DFT results

At the DFT (PBEsol) level, the (10-10) surface of MoSiC2 (P63mc) (10.7 Å film) shows a work function φ of 4.65 eV.

According to DFT (PBEsol), a (0001) film of Sb (about 15 Å thick, with Ge for the outermost Sb) has a work function φ of 4.66 eV.

According to DFT (PBEsol), the (11-20) surface of TiTaC2 (R-3m) (6.2 Å film) has a work function φ of 4.12 eV.

At the DFT (PBEsol) level, the point defect Cl_S in a sheet of MoS2 (x_Cl = 7.14%) (remark: doubtful) shows a work function φ of 4.17 eV.

According to DFT (PBE), a (010)-oriented orthorhombic Ta2NbN3 surface (Ima2, orthorhombic) (8.9 Å thick) has a work function φ of 4.57 eV.

According to optB88-vdW, a (11-20)-oriented AlB2-type YB2 surface (P6/mmm, hexagonal) (8.2 Å thick) has a work function φ of 3.23 eV.

At the DFT (PBEsol) level, a (11-20)-oriented rhombohedral AgCrSe2 surface (R3m, rhombohedral) (7.5 Å thick) shows a work function φ of 4.97 eV.

According to DFT (PBE), a (110)-oriented monoclinic W2Mo5 surface (C2/m, monoclinic) (4.3 Å thick) has a work function φ of 4.32 eV.

At the DFT (PBEsol) level, a sheet of La2C2IBr shows a work function φ of 4.72 eV.

According to DFT (PBE), a (11-20)-oriented hexagonal TiAl surface (P-6m2, hexagonal) (7.1 Å thick) has a work function φ of 3.27 eV.

At the DFT (PBE) level, a (111)-oriented L12 ZrIr3 surface (Pm-3m, cubic) (11.5 Å thick) shows a work function φ of 4.74 eV.

At the DFT (PBEsol) level, a (100)-oriented orthorhombic Hf2Mo2CN surface (Cmmm, orthorhombic) (3.5 Å thick) shows a work function φ of 4.01 eV.

According to DFT (PBE), a (10-10)-oriented epsilon-TaN surface (P-62m, hexagonal) (12.0 Å thick) has a work function φ of 4.44 eV. As measured, TaN (phase not stated) has a work function of 4.3 eV (film, approximate, gate metal).

According to DFT-LDA, a (100)-oriented tetragonal In5N2P2As surface (I-4m2, tetragonal) (7.9 Å thick) has a work function φ of 4.91 eV.

At the DFT (PBE) level, a film, in (0001) orientation, of Zr (~13 Å thick, outermost Zr replaced by Sc) shows a work function φ of 3.89 eV.

At the DFT (PBEsol) level, a (110)-oriented cubic TaC surface (F-43m, cubic) (10.2 Å thick) shows a work function φ of 4.07 eV. Experimentally, TaC (Fm-3m) has a work function of 3.8 eV.

At the DFT (r2SCAN) level, the (110) surface of ZrPtSn (F-43m) (13.6 Å film) shows a work function φ of 4.18 eV.

At the DFT (r2SCAN) level, a (100)-oriented θ-Al2Cu surface (12.0 Å thick) shows a work function φ of 4.49 eV.

At the DFT (PBEsol) level, the (11-20) surface of MoP (P-6m2) (11.2 Å film) shows a work function φ of 4.62 eV.

At the DFT-LDA level, the (0001) surface of hcp Fe (P63/mmc) (3.8 Å film) (remark: doubtful) shows a work function φ of 5.39 eV. In the lab, Fe (Im-3m) shows a work function of 4.81 eV.

At the r2SCAN+rVV10 level, a (010)-oriented orthorhombic TaVH surface (Fdd2, orthorhombic) (6.8 Å thick) shows a work function φ of 4.53 eV.

According to DFT (PBEsol), the point defect Cl_C in a sheet of YCI (x_Cl = 25%) (remark: doubtful) has a work function φ of 4.57 eV.

At the DFT (PBEsol) level, the point defect Ga_Ge (site 1 of 2) in a sheet of GeAsSe (x_Ga = 12.5%) shows a work function φ of 5.59 eV.

At the DFT (PBEsol) level, a (100)-oriented monoclinic TiNbGeSi3 surface (C2, monoclinic) (6.3 Å thick) shows a work function φ of 4.35 eV.

According to DFT-LDA, the (001) surface of TiGeSi (C2/c) (8.6 Å film) has a work function φ of 4.09 eV.

At the r2SCAN+rVV10 level, the (0001) surface of ScCd3 (P63/mmc) (9.6 Å film) shows a work function φ of 4.05 eV.

At the revPBE level, a sheet of Zr2Ti2Te3Se5 shows a work function φ of 4.90 eV.

At the DFT (r2SCAN) level, a (100)-oriented orthorhombic ordered Zr0.5Ti0.5Si surface (Pmn21, orthorhombic) (5.6 Å thick) shows a work function φ of 3.89 eV.

According to DFT (PBEsol), a (111)-oriented L12 Pt3Zn surface (6.7 Å thick) has a work function φ of 5.31 eV.

According to DFT (PBE), the (001) surface of In (Fm-3m) (21.1 Å film) has a work function φ of 3.73 eV. Experiment gives In (I4/mmm) a work function of 4.12 eV.

At the DFT-LDA level, the (110) surface of LiIrGa2 (Fm-3m) (8.5 Å film) shows a work function φ of 4.53 eV.

According to DFT (PBEsol), a film, in (110) orientation, of NaBi (≈12-Å-thick layer, film plane {100} in the underlying cubic frame, outermost Na exchanged for Ag) has a work function φ of 4.49 eV.